First-principles data

With r²SCAN, we obtain for tetragonal Th2O2NH (P-4m2, #115) a V/N of 14.7 Å³/atom.
With r2SCAN+rVV10, we obtain for vacancy-ordered double perovskite Cs2PdBr6 (Fm-3m) a V/N of 32.7 Å³/atom.
Calculations on CoNi2H2 (Immm) with r²SCAN yield a V/N of 7.3 Å³/atom.
With r²SCAN, we obtain for tetragonal Mg2RuB2 (P4/mbm, #127) a V/N of 11.7 Å³/atom.
With r²SCAN, we obtain for CaCuSb (P63/mmc) a V/N of 23.4 Å³/atom. As measured, CaCuSb (P63/mmc) has a volume of 23.29 Å³/atom (diffraction).
With r²SCAN, we obtain for hexagonal KMo3Se3 (P63/m, #176) a V/N of 23.5 Å³/atom.
With r²SCAN, we obtain for CsAgO (I4/mmm) a V/N of 27.1 Å³/atom. As measured, it has a volume of 26.96 Å³/atom (diffraction).
Calculations on tetragonal Li2CaMgBi2 (P-4m2, #115) with r²SCAN yield a V/N of 28.7 Å³/atom.
With r2SCAN+rVV10, we obtain for monoclinic PdICl (Pc, #7) a V/N of 26.8 Å³/atom.
Calculations on cubic BaCoAl8 (Fm-3m, #225) with GGA-PBE yield a V/N of 20.4 Å³/atom.
With r²SCAN, we obtain for hexagonal Y3NiZn3Si2 (P-62m, #189) a V/N of 18.5 Å³/atom.
Calculations on monoclinic SrC2O2N2 (P21/c, #14) with r2SCAN+rVV10 yield a V/N of 11.7 Å³/atom.